DFT results

CsSbSe₂ in P2₁/c, no. 14, using the r2SCAN-rVV10 relaxed structure / evGW0 / computed least direct gap 2.74 eV
cesium silver bismuth bromide in Fm3̄m, no. 225 / DFT (LDA) / formation energy -1.12 eV/atom
InAlP₂ in I4̄2d, no. 122 / r2SCAN+rVV10 / volume 22.8 Å³/atom
vacancy-ordered double perovskite Rb2SnBr6 in Fm-3m / LAK / lattice constant a 10.709 Å [measured: a = 10.58 Å (K2PtCl6 type)]
Mg₃Al₂Si₃O₁₂ in Ia3̄d, no. 230 / vdW-DF2 / elastic constant C33 254 GPa / elastic constant C44 72.9 GPa / elastic constant C66 72.9 GPa [measured: C44 90 GPa (pyrope, garnet, single crystal, 298 K)]
orthorhombic potassium cyanide in Pmmn, no. 59 / BLYP / formation energy -0.41 eV/atom [measured: KCN (Fm-3m): formation enthalpy -113 kJ/mol (298 K)]
vanadium(III) chloride in R3̄, no. 148 / r2SCAN+rVV10 (remark: in its own antiferromagnetic order) / magnetic moment 0.00 μB/atom
tetragonal LaOCl in P4/nmm / rev-vdW-DF2 / lattice constant a 4.098 Å / lattice constant c 6.902 Å [measured: a = 4.11, c = 6.86 Å (PbFCl type)]
beta-potassium chromate / vdW-DF2 / lattice constant a 7.731 Å / lattice constant b 6.015 Å / lattice constant c 10.515 Å [measured: a = 5.92 Å (oP28, on the paper's own axes)]
monazite lanthanum phosphate / B3LYP / computed band gap 7.50 eV [measured: band gap 8.7 eV]
rock-salt zirconium nitride in Fm3̄m, no. 225 / DFT-PBE / formation energy -1.73 eV/atom [measured: formation enthalpy -365.3 kJ/mol (298.15 K)]
gamma-Si3N4 in Fd-3m / RPBE / volume 8.6 Å³/atom [measured: Si3N4 (P63/m): volume 10.40 Å³/atom (295 K, diffraction)]
Sr-122 in I4/mmm, no. 139 / DFT (LDA) / volume 16.8 Å³/atom [measured: volume 19.04 Å³/atom (diffraction)]
sodium chlorate in P2₁3, no. 198 / optB88-vdW / bulk modulus 32 GPa [measured: bulk modulus 24.6 GPa (isothermal)]
ilmenite cobalt titanate / RPBE / highest phonon at Γ with LO-TO splitting 663 cm⁻¹
hexagonal tungsten carbide / revPBE+D3 / volume 10.2 Å³/atom [measured: volume 10.38 Å³/atom (diffraction)]
rock-salt vanadium nitride / DFT-PBEsol / formation energy -1.18 eV/atom [measured: formation enthalpy -217.1 kJ/mol (fcc)]
chromium(II) fluoride in P2₁/c, no. 14 / r2SCAN+D3 (remark: D3 may have made this false) / spin moment of Cr 3.09 μB [measured: ordered moment 3.96 μB (for Cr, 4.2 K)]
BaMn₂P₂ in I4/mmm, no. 139 / SCAN / bulk modulus 56 GPa
cubic barium zirconate / PBE+D3 / static dielectric constant 68.7 [measured: static permittivity 43 (cubic perovskite)]
LuNi in Pnma / vdW-DF2 / volume 20.0 Å³/atom
orthorhombic SiSe2 in Ibam / B3LYP (remark: it relaxed far from the starting structure) / computed band gap 3.89 eV [measured: SiSe2 (phase not stated): band gap 2.4 eV]
FeTe2O5Br in P21/c / PBE+U / formation energy -1.28 eV/atom
EuBiW₂O₉ in Pnma, no. 62 / DFT-r2SCAN / cohesive energy 5.89 eV per atom